DFT results

[HSE06+D3] monoclinic C30H18 (P2_1/c): calculated lowest direct band-gap energy E_dir = 3.331 eV, reciprocal of the direction-averaged inverse hole effective mass = 1.456 m₀
[DFT (PBEsol)] tetragonal Cd4BeS5 (I-4), +2.25% biaxial strain in the (001) plane: calculated lowest direct band-gap energy E_dir = 1.390 eV
[GW (G₀W₀@r2SCAN)] InGa6As7 (R3m): calculated lowest direct band-gap energy E_dir = 1.132 eV
[hybrid DFT (HSE06)] hexagonal GeC (P6_3/mmc), -3.6% uniaxial strain along [0001]: calculated lowest direct band-gap energy E_dir = 0.953 eV
[hybrid DFT (HSE06)] orthorhombic NbBiO4 (Cmc2_1), +2% uniaxial strain along [100]: calculated lowest direct band-gap energy E_dir = 3.974 eV, energy relative to the unstrained structure = 4.783 meV per atom, uniaxial tensile stress (negative in compression) = 5.695 GPa [observed: unstrained NbBiO4 (P-1): band gap = 3.36 eV (powder, diffuse reflectance)]
[DD-PBE0] 8H-SiC (P6_3mc): calculated lowest direct band-gap energy E_dir = 3.833 eV [observed: SiC (3C, F-43m): smallest direct gap = 6.0 eV (298 K)]
[hybrid DFT (HSE06)] vacancy-ordered double perovskite Rb2PtCl6 (Fm-3m), -0.5% biaxial strain in the (001) plane: calculated lowest direct band-gap energy E_dir = 3.247 eV
[rev-vdW-DF2] trigonal PtTi3S8 (P-3m1), on the lattice of Hf3PtS8: calculated lowest direct band-gap energy E_dir = 0.262 eV
[HISS] monoclinic AlMnB (C2/m), +1.2% biaxial strain in the (001) plane: calculated lowest direct band-gap energy E_dir = 1.296 eV, energy relative to the unstrained structure = 3.707 meV per atom, average in-plane normal stress (+ tensile, − compressive) = 4.871 GPa
[WC] tetragonal HgCu2SiS4 (I-42m), at 6 GPa: calculated lowest direct band-gap energy E_dir = 0.596 eV
[hybrid DFT (HSE06)] rhombohedral Ca3BaLiB3N6 (R-3m), on the lattice of LiBaSr3B3N6: calculated lowest direct band-gap energy E_dir = 3.844 eV
[HSE06+D3] orthorhombic InSbS3 (Cmc2_1): calculated lowest direct band-gap energy E_dir = 1.893 eV
[hybrid DFT (HSE06)] monoclinic TaLaN2O (P2_1/c): calculated lowest direct band-gap energy E_dir = 2.478 eV [observed: TaLaN2O (alloy, Imma): band gap = 2.0 eV (optical measurement)]
[DFT (r2SCAN)] InB3N2P2, free-standing 2D crystal: calculated lowest direct band-gap energy E_dir = 1.806 eV
[M11-L] RbZnSeH (R-3m): calculated lowest direct band-gap energy E_dir = 2.416 eV
[SOGGA11-X] tetragonal GeSeS (P-4m2): calculated lowest direct band-gap energy E_dir = 3.050 eV